Q: What does rVV10 give for C22H17N (C2) (at 4 GPa) (remark: doubtful: the cell isn't fully relaxed)?
A: The mean atomic volume is 8.0 Å^3/atom.
When C22H17N (C2) at ambient pressure is measured, the volume is 9.67 Å³/atom (133 K, diffraction).

Q: What does SevenNet-l3i5 (machine-learned potential) give for intermetallic Ta9Ir (C2/m)?
A: The mean atomic volume is 17.9 Å^3/atom.

Q: What does MACE-MPA-0 (machine-learned potential) give for intermetallic ZnSnBi2 (Pmmn) ([001] axis strained uniaxially by +1%)?
A: The mean atomic volume is 28.3 Å^3/atom.

Task: estimate the HSE06 result for hafnium zirconium iron arsenide (Hf4Zr2FeAs2) (Amm2) ([010] axis strained uniaxially by -2%).
Answer: mean atomic volume 18.7 Å^3/atom

Task: estimate the PBEsol result for Rh2SrSiGe (P4/nmm).
Answer: mean atomic volume 17.7 Å^3/atom

Task: estimate the HSE06 result for ZrPtSi3 (P2/m).
Answer: mean atomic volume 16.5 Å^3/atom

Task: estimate the GAM result for Al2CuIr2MnZr2 (Fmm2).
Answer: mean atomic volume 15.3 Å^3/atom

Task: estimate the LDA result for CS14 (R-3m).
Answer: mean atomic volume 21.2 Å^3/atom
In the lab, it shows a volume of 25.30 Å³/atom (diffraction).

Q: What does HSE06+D3 give for CB4Cl6O (R3m)?
A: The mean atomic volume is 23.0 Å^3/atom.
Experimentally, CB4Cl6O (R3m) has a volume of 22.69 Å³/atom (292 K, diffraction).

Task: estimate the rev-vdW-DF2 result for SiH2F2 (C2/c).
Answer: mean atomic volume 12.9 Å^3/atom

Task: estimate the PBEsol result for bct indium.
Answer: mean atomic volume 25.8 Å^3/atom
Experimentally, In (I4/mmm) has a volume of 26.14 Å³/atom (diffraction).

Task: estimate the PBEsol result for intermetallic Rh6CuNiAl4 (I4/mmm) ((001) in-plane biaxial strain of +1.2%).
Answer: mean atomic volume 13.0 Å^3/atom

Q: What does SevenNet-0 (machine-learned potential) give for intermetallic VNbFe4 (F-43m)?
A: The mean atomic volume is 12.2 Å^3/atom.

Q: What does rVV10 give for C16H6F4N2O2 (P2_1/c) (at 6 GPa)?
A: The mean atomic volume is 8.4 Å^3/atom.
In experiments on C16H6F4N2O2 (P21/c) at ambient pressure, the volume is 10.29 Å³/atom (100 K, diffraction).

Q: What does r2SCAN give for hafnium tantalum titanium oxide (HfTaTi2O8) (C2/m) ((001) in-plane biaxial strain of +4.5%)?
A: The mean atomic volume is 11.8 Å^3/atom.

Task: estimate the HSE06 result for lead cadmium telluride (Pb3Cd2Te5) (R-3m).
Answer: mean atomic volume 31.8 Å^3/atom

Task: estimate the LDA result for ruthenium iridium oxide (RuIrO4) (Pmn2_1) ((001) in-plane biaxial strain of +2.4%).
Answer: mean atomic volume 10.3 Å^3/atom

Task: estimate the MACE-MPA-0 (machine-learned potential) result for RhSn2 (I4/mcm) (+1% biaxial strain in the (001) plane).
Answer: mean atomic volume 20.4 Å^3/atom
Measurements on unstrained RhSn2 (I4/mcm) find a volume of 19.25 Å³/atom (diffraction).

Q: What does MACE-MPA-0 (machine-learned potential) give for intermetallic Rh7Sn3 (C2/m) ([010] axis strained uniaxially by -3%)?
A: The mean atomic volume is 15.7 Å^3/atom.

Task: estimate the EAM (force field) result for PdAu2 (Fmmm).
Answer: mean atomic volume 16.2 Å^3/atom

Q: What does PBEsol give for 2H-cuprous chromite ((0001) in-plane biaxial strain of -1.5%)?
A: The mean atomic volume is 10.5 Å^3/atom.
As measured, unstrained CuCrO2 (P63/mmc) has a volume of 10.92 Å³/atom (diffraction).

Q: What does PBEsol give for hafnium copper silver sulfide (Hf3Cu2AgS8) (R-3m)?
A: The mean atomic volume is 19.4 Å^3/atom.

Task: estimate the PET-MAD-S 1.6 (machine-learned potential) result for lead cadmium telluride (PbCd4Te5) (Imm2).
Answer: mean atomic volume 37.4 Å^3/atom

Q: What does r2SCAN give for Sr2GePtO6 (Fm-3m)?
A: The mean atomic volume is 11.8 Å^3/atom.